{"formula": "Pb2La", "sg": "#65", "xc": "PBEsol", "volume per atom [Å³ per atom]": 29.7}
{"formula": "Ru6Mo", "sg": "#12", "case": "-0.8% biaxial strain in the (001) plane", "xc": "r2SCAN", "volume per atom [Å³ per atom]": 13.8}
{"formula": "CO2", "sg": "P42/mnm", "case": "at 0.5 GPa", "xc": "HSE06+D3", "volume per atom [Å³ per atom]": 14.3, "measured": "CO2 (Pa-3) at ambient pressure: volume 14.82 Å³/atom (150 K, diffraction)"}
{"formula": "Hg2Zn2SSe3", "sg": "#156", "case": "+2.4% biaxial strain in the (0001) plane", "xc": "PBEsol", "volume per atom [Å³ per atom]": 25.4}
{"formula": "GaS2", "sg": "P-1", "xc": "BEEF-vdW", "volume per atom [Å³ per atom]": 25.6}
{"formula": "ordered Ta0.125Nb0.875", "sg": "#139", "xc": "r2SCAN", "volume per atom [Å³ per atom]": 18.0}
{"formula": "C9H7N5", "sg": "#2", "case": "at 3 GPa", "xc": "r²SCAN+D3(BJ)", "remark": "doubtful: the cell isn't fully relaxed", "volume per atom [Å³ per atom]": 8.6, "measured": "C9H7N5 (P-1) at ambient pressure: volume 10.68 Å³/atom (293 K, diffraction)"}
{"formula": "RbCsBrI", "sg": "#123", "xc": "r²SCAN+D4", "volume per atom [Å³ per atom]": 50.4}